At the r2SCAN level, the scandium chromium carbide ScCrC₂ in P6₃/mmc shows a modulus of rigidity (G) of 140 GPa and a Young's modulus E of 338 GPa.
According to HSE06, the copper magnesium aluminum selenide CuMg₂AlSe₄ in I4̄2m has a calculated smallest direct band-gap energy Eg,dir of 2.71 eV, a ρ of 3.91 g cm⁻³ and an energy above the convex hull of competing phases of 14 meV per atom.
According to HSE06, BiGaO₆Te in P3̄1c has a calculated smallest direct band-gap energy Eg,dir of 3.94 eV. Experimentally, BiGaO6Te (P312) has a band gap of 3.49 eV (298 K, UV-vis diffuse reflectance).
According to r2SCAN, the (101̄3) facet of FeCo₃Al₂ intermetallic in P3̄m1 has an E_vac − EF of 4.58 eV.